{"formula": "La2Ir2Ag", "sg": "Immm", "xc": "HSE06 hybrid DFT", "density of states within about 0.2 eV of the Fermi level [states/eV per atom]": 0.466}
{"formula": "La2YO3", "sg": "P-3m1", "xc": "HSE06 hybrid DFT", "density of states within about 0.2 eV of the Fermi level [states/eV per atom]": 0.408, "shear modulus (Hill average) [GPa]": 72.52, "Young's modulus (Hill average) [GPa]": 184.4, "elastic constant C11 [GPa]": 234.7, "elastic constant C12 [GPa]": 64.67, "elastic constant C13 [GPa]": 108.5}
{"formula": "MgCuO2", "sg": "P4/mmm", "xc": "GGA-PBEsol", "density of states within about 0.2 eV of the Fermi level [states/eV per atom]": 0.174, "mean Fermi velocity [10⁵ m/s]": 6.528, "elastic constant C11 [GPa]": 394.6, "elastic constant C12 [GPa]": 233.4, "elastic constant C13 [GPa]": 5.87, "elastic constant C33 [GPa]": 243.9}
{"formula": "MnCo2", "sg": "Fd-3m", "xc": "HSE06 hybrid DFT", "density of states within about 0.2 eV of the Fermi level [states/eV per atom]": 0.342, "spin polarisation near the Fermi level [%]": -33.99, "elastic constant C11 [GPa]": -133.1, "elastic constant C12 [GPa]": 229.8, "elastic constant C44 [GPa]": -115.0, "largest spin moment on one atom [μB]": 4.109}
{"formula": "ZrTiSb2O", "sg": "C2/m", "xc": "DFT-LDA", "density of states within about 0.2 eV of the Fermi level [states/eV per atom]": 0.480}
{"formula": "V2NbSi2", "sg": "P4/mbm", "case": "at the lattice parameters of Ti2NbSi2", "xc": "r2SCAN meta-GGA", "density of states within about 0.2 eV of the Fermi level [states/eV per atom]": 0.745}
{"formula": "Ta4ZnC2P", "sg": "P-6m2", "xc": "HSEsol", "density of states within about 0.2 eV of the Fermi level [states/eV per atom]": 0.242}
{"formula": "AuSn", "sg": "Pm-3m", "xc": "AM05", "density of states within about 0.2 eV of the Fermi level [states/eV per atom]": 0.428, "mean Fermi velocity [10⁵ m/s]": 12.22}
{"formula": "ZrRuCuZn", "sg": "Pmmm", "xc": "r2SCAN meta-GGA", "density of states within about 0.2 eV of the Fermi level [states/eV per atom]": 0.654, "mean Fermi velocity [10⁵ m/s]": 3.887, "Drude plasma energy (mean over directions) [eV]": 4.782, "resistivity times mean free path, ρλ (mean over directions) [10⁻¹⁶ Ω m²]": 10.00}
{"formula": "BaRh3B2", "sg": "P6/mmm", "xc": "HSE06 hybrid DFT", "density of states within about 0.2 eV of the Fermi level [states/eV per atom]": 0.232}
{"formula": "BaRh", "sg": "P6_3/mmc", "xc": "r2SCAN meta-GGA", "density of states within about 0.2 eV of the Fermi level [states/eV per atom]": 0.574, "mean Fermi velocity [10⁵ m/s]": 5.689}
{"formula": "Hf2V2C3", "sg": "I4/mmm", "xc": "BEEF-vdW", "density of states within about 0.2 eV of the Fermi level [states/eV per atom]": 0.790}
{"formula": "cubic zirconium nitride", "case": "(111)-plane biaxial strain: +1.5%", "xc": "r2SCAN meta-GGA", "density of states within about 0.2 eV of the Fermi level [states/eV per atom]": 0.326, "mean Fermi velocity [10⁵ m/s]": 10.19, "Drude plasma energy (mean over directions) [eV]": 8.712, "Drude plasma energy (in the basal plane) [eV]": 8.700, "Drude plasma energy (along c) [eV]": 8.737, "resistivity times mean free path, ρλ (mean over directions) [10⁻¹⁶ Ω m²]": 6.843, "experiment": "ZrN (Fm-3m): plasma energy = 7.35 eV (film, 295 K, Drude-Lorentz fit to published optical spectra), plasma energy = 8.07 eV (at room temperature, by spectroscopic ellipsometry, on an epitaxial film)"}
{"formula": "Mg2ScPd3", "sg": "P4/mmm", "xc": "sX-LDA", "density of states within about 0.2 eV of the Fermi level [states/eV per atom]": 0.367}
{"formula": "RbNaHgF6", "sg": "P312", "xc": "WC", "remark": "doubtful: a missing or small moment may come from starting with too little spin, or none", "density of states within about 0.2 eV of the Fermi level [states/eV per atom]": 1.225}
{"formula": "Mg2Pd3Sb", "sg": "P-3m1", "case": "(0001)-plane biaxial strain: -2.4%", "xc": "OFR2", "density of states within about 0.2 eV of the Fermi level [states/eV per atom]": 0.343, "energy relative to the unstrained cell [meV/atom]": 13.64, "mean in-plane stress, positive in tension [GPa]": -5.595}
{"formula": "TiAl3-type VPd3", "case": "[100]–[001] shear strain: +4.5%", "xc": "HSE06 hybrid DFT", "remark": "doubtful: the cell isn't fully relaxed", "density of states within about 0.2 eV of the Fermi level [states/eV per atom]": 0.448, "spin polarisation near the Fermi level [%]": -2.99, "largest spin moment on one atom [μB]": 1.993, "energy relative to the unstrained cell [meV/atom]": -34.30, "shear stress [GPa]": 3.826}
{"formula": "Ba2CuO4", "sg": "I4/mmm", "xc": "WC", "density of states within about 0.2 eV of the Fermi level [states/eV per atom]": 0.612}
{"formula": "ZnY3N", "sg": "Pm-3m", "case": "at the lattice parameters of MgY3N", "xc": "HSE06 hybrid DFT", "density of states within about 0.2 eV of the Fermi level [states/eV per atom]": 0.560}
{"formula": "CaRh2P2", "sg": "I4/mmm", "xc": "TPSS", "density of states within about 0.2 eV of the Fermi level [states/eV per atom]": 0.565}
{"formula": "α-SnO", "sg": "P4/nmm", "case": "-3% uniaxial strain along [110]", "xc": "r²SCAN+D3(BJ)", "density of states within about 0.2 eV of the Fermi level [states/eV per atom]": 0.042, "energy relative to the unstrained cell [meV/atom]": 9.660, "uniaxial stress, positive in tension [GPa]": -6.061}
{"formula": "BaZnSi", "sg": "P6_3/mmc", "xc": "HISS", "density of states within about 0.2 eV of the Fermi level [states/eV per atom]": 0.107}
{"formula": "TiRu2AgAl2", "sg": "Cmmm", "xc": "r2SCAN meta-GGA", "density of states within about 0.2 eV of the Fermi level [states/eV per atom]": 0.529}
{"formula": "AgLa2Y", "sg": "I-4m2", "case": "at the lattice parameters of MgLa2Y", "xc": "mBEEF", "remark": "doubtful: the average over energy may be far from the value at the Fermi level itself, and can even change the other way", "density of states within about 0.2 eV of the Fermi level [states/eV per atom]": 1.711}